DFT results

| Crystal | Symmetry | Case | lab value | Functional | Cell volume per atom [Å³ per atom] |
|---|---|---|---|---|---|
| C5GeSi5Sn | R3, No. 146 | +1% biaxial strain in the (0001) plane | - | PET-OMAD-S (machine-learned potential) | 12.8 |
| NaCl-type BrK | - | - | volume 35.94 Å³/atom (diffraction) | WC | 35.6 |
| Si4TiW | F222, No. 22 | - | - | RPBE | 14.0 |
| BCa3O3P | P63/mmc, No. 194 | - | - | PBE | 16.9 |